Ni3Fe [I4/mmm] by PBEsol+SOC => net magnetic moment 1.13 μB/atom; vs observed: Ni3Fe (Pm-3m): saturation moment per atom = 1.183 μB (magnetic induction)
lithium niobate-type ZnGeO3, +5.4% [1-100]/[11-20] shear strain by r2SCAN meta-GGA => mean distance to the nearest neighbour 1.883 Å, shortest distance from Ge to its first shell of neighbours 1.846 Å, longest distance from Ge to its first shell of neighbours 1.998 Å
Li4WTa5 [Cmmm] by MACE-MPA-0 (machine-learned potential) (remark: doubtful: it relaxed to a cell whose proportions differ from the given one's by over 8%) => formation energy 0.30 eV/atom
VCuAu2Te4 [P-42m] by r²SCAN+SOC => formation energy -0.24 eV/atom
Pt4HfSe9Te [P3m1], +0.8% equibiaxial strain in (0001) by DFT-LDA => density of states within about 0.4 eV of the Fermi level 0.294 states/eV per atom
ordered VTa0.5Nb0.5C2 [Pmmm] by DFT (PBEsol) => bulk modulus 320 GPa
CuSi2 [P4/mmm] by r²SCAN+SOC => computed band gap 0.00 eV
1T-PtS2 by r²SCAN+D3(BJ) (remark: without LO-TO splitting) => highest zone-center phonon frequency 346 cm-1; vs observed: PtS2 (P-3m1): highest zone-centre phonon = 343 cm⁻¹ (film, Raman)